Calculated properties

DFT-r2SCAN run on HoOCl [P4/nmm] finished: atomic volume = 16.5 Å³ per atom; vs measured: volume = 16.68 Å³/atom (diffraction)
r²SCAN+rVV10 run on CaIn2As2 [R-3m], evaluated at temperature T = 300 K finished: median mean free path of heat carriers = 42 nm, median v_g of heat-carrying phonons = 1.9 km/s, median τ_ph (heat carriers) = 21 ps
r²SCAN+rVV10 run on Ag3NbTe2S2 [Cmm2] finished: root-mean-square displacement of Ag along one axis at 298 K = 0.166 Å, root-mean-square displacement of Nb along one axis at 298 K = 0.104 Å, root-mean-square displacement of Te along one axis at 298 K = 0.139 Å, root-mean-square displacement of S along one axis at 298 K = 0.134 Å
r²SCAN+rVV10 run on Ba2ScAlS5 [Cmc21], evaluated at temperature T = 600 K finished: median heat-carrier speed in the most thermally conductive direction = 1.6 km/s, median phonon scattering time for heat-carrying modes in the direction of best heat conduction = 3.8 ps